Experiment gives Nb (Im-3m) at ambient pressure a volume of 18.56 Å³/atom (diffraction). According to PBEsol, body-centered cubic niobium metal (at 5 GPa) has a V/N of 17.1 Å^3/atom.